C3H6P2O3 (Pmn21): theory against experiment

Volume. Calculations give 10.73 Å³/atom with r²SCAN+D4 and 10.55 Å³/atom with r²SCAN+rVV10. Experiment gives 11.12 Å³/atom (173 K, diffraction).